compound	symmetry	case	method	mean atomic volume [Å³ per atom]	lab value
α′-Ag3In	-	-	DFT-HSE06	18.7	volume = 17.79 Å³/atom (diffraction)
tetragonal TiNb2Cd	P42/mmc	-	DFT-r2SCAN	18.2	-
trigonal SnBr2	P-3m1	-	r2SCAN+rVV10	33.8	-
tetragonal Mo2NbGe2	P4/mbm	-	DFT-PBEsol	15.5	-
orthorhombic Rb2SiSb2	Ibam	+0.5% biaxial strain in the (010) plane	r2SCAN+D3(BJ)-ATM	38.8	-
rhombohedral GdNaS2	R-3m	-	MACE-MPA-0 (machine-learned potential)	23.6	volume = 23.16 Å³/atom (293 K, diffraction)
AlS2	P-1	-	HSE06+D3	23.3	-
MoCo2CuAl4	R-3m	-	DFT-PBEsol	12.7	-
tetragonal WPt5	P4/mmm	-	EAM (force field)	15.5	-
NbCoCu4	F-43m	-1.5% biaxial strain in the (001) plane	DFT-r2SCAN	12.1	-
rhombohedral CdAs2S4	R-3m	-	HSE06+D3	20.3	-
ZrTiSe3Te	Cm	-	rev-vdW-DF2	24.7	-
tetragonal Ta2Ir5RuC4	I4/mmm	-	DFT-PBEsol	11.6	-
Ba2IrPtO6	Fm-3m	-	LAK	13.9	-
tetragonal Fe2CoAlC	P4/mmm	at 1.5 GPa	MACE-MPA-0 (machine-learned potential)	10.4	-
rhombohedral AlB4NP4	R3m	at 10 GPa	DFT-PBEsol	10.9	-